{"compound": "Mg4S2SeTe", "space_group": "Amm2", "method": "DSH", "theoretical E_g (direct) [eV]": 3.319}
{"compound": "Ag₄Al₃", "space_group": "Immm, orthorhombic", "system": "-1% equibiaxial strain in (001)", "method": "DFT-r2SCAN", "d_max from Ag to its first coordination shell [Å]": 2.950, "relative change in the (001) interplanar spacing [%]": 0.949}
{"compound": "zinc oxide", "space_group": "P6₃mc, hexagonal", "system": "+0.5% equibiaxial strain in (11-20)", "measured": "unstrained ZnO (wurtzite, P63mc): band gap = 3.2 eV", "method": "GW (G0W0@r2SCAN)", "theoretical bandgap [eV]": 2.2}
{"compound": "InSnCrF₆", "space_group": "P3, trigonal", "method": "TM", "hole effective mass (harmonic mean over directions) [mₑ]": 3.814, "largest atomic spin magnetic moment [μB]": 2.808}
{"compound": "LiScTe2", "space_group": "R-3m", "method": "DFT-r2SCAN", "CBM effective mass [mₑ]": 0.54}
{"compound": "Cr3Si-type Mo₃Pt", "measured": "volume = 15.50 Å³/atom (diffraction)", "method": "EAM (force field)", "volume per atom [Å³ per atom]": 16}
{"compound": "copper aluminum ditelluride", "space_group": "I-42d, tetragonal", "method": "PET-OMAD-S (machine-learned potential)", "volume per atom [Å³ per atom]": 27}
{"compound": "ZrSnO₄", "space_group": "C2/c, monoclinic", "method": "DFT-r2SCAN", "d_min(Sn–any atom) [Å]": 1.998}